Calculated properties

compound; space group; system; measured; functional; bulk modulus B [GPa]
monoclinic FeCo₄Al; C2/m; -; -; r2SCAN meta-GGA; 180
triclinic BaFe₂O₃(OH)₂·9H₂O; P-1; -; -; r2SCAN+U+rVV10; 25
Sr5Bi6NiO12Cl6; Amm2; -; -; r2SCAN+rVV10; 51
hexagonal ZrVGe; P-62m; -; -; r2SCAN meta-GGA; 135
orthorhombic CeMnFeB₆; Pmmm; -; -; r2SCAN meta-GGA; 212
orthorhombic CaCO₃; P2₁2₁2₁; -; CaCO3 (calcite, R-3c): bulk modulus 70 GPa; r2SCAN meta-GGA; 103
cubic Ba₃PbSe₄; Pm-3m; -; -; r2SCAN+rVV10; 43
orthorhombic CoO; Ama2; -; CoO (halite, Fm-3m): bulk modulus 191 GPa (static compression); r2SCAN+U; 185
orthorhombic HfTi₂Co₄Sn₂Sb; Imm2; -; -; DFT (PBEsol); 161
orthorhombic LiBe₂BO₄; Pmn2₁; -; -; r2SCAN meta-GGA; 199
tetragonal LaThCo₄B₄; P4/mmm; -; -; r2SCAN meta-GGA; 161
rhombohedral CoFeInO₄; R3m; -; -; r2SCAN+U; 173
monoclinic TiO₂; C2; -; TiO2 (rutile, P42/mnm): bulk modulus 216 GPa (298 K); r2SCAN meta-GGA; 61
Y8MnFe4Sc2GaO24; I41; -; -; r2SCAN meta-GGA; 150
triclinic AgTiF₆; P-1; -; -; r2SCAN meta-GGA; 20
rhombohedral Ag₁₃Au₃Te₆S₂; R32; nonmagnetic calculation; -; r2SCAN+rVV10; 58
EuGe2-type SrGe₂; -; -; -; r2SCAN+rVV10; 54
clinopyroxene CaMnSi₂O₆; -; -; bulk modulus 97.3 GPa (single crystal, high-pressure single-crystal X-ray diffraction); r2SCAN+U; 107
orthorhombic Be₄NiO₅; Pmn2₁; -; -; r2SCAN meta-GGA; 219
Mn2Ge; P63/mmc; -; -; r2SCAN meta-GGA; 87
monoclinic NaSrNbVO₆; P2₁; -; -; r2SCAN meta-GGA; 146
CoPd5Sb3; Amm2; -; -; r2SCAN meta-GGA; 144
hexagonal LiBC; P-6m2; -; -; r2SCAN meta-GGA; 158
orthorhombic FeNi₂Ge₃; Pnma; -; -; r2SCAN meta-GGA; 137
monoclinic Co₂O(AsO₄); C2/c; -; -; r2SCAN+U; 126
trigonal SrSn₂Sb₂As₄; P-3m1; -; -; r2SCAN meta-GGA; 42
Sc2Be2C2S; R-3m; -; -; r2SCAN meta-GGA; 152
Li2BeSi3; I-42d; -; -; r2SCAN meta-GGA; 71
monoclinic Cu₂CrVO₄; P2/m; -; -; r2SCAN meta-GGA; 166
cubic MgMn₃Ni₄Sb₄; P-43m; -; -; r2SCAN meta-GGA; 105
rhombohedral Li₅Mn₇O₁₆; R3; -; -; r2SCAN+U; 126
triclinic Be₂Sb₂O₇; P-1; -; -; DFT (PBEsol); 157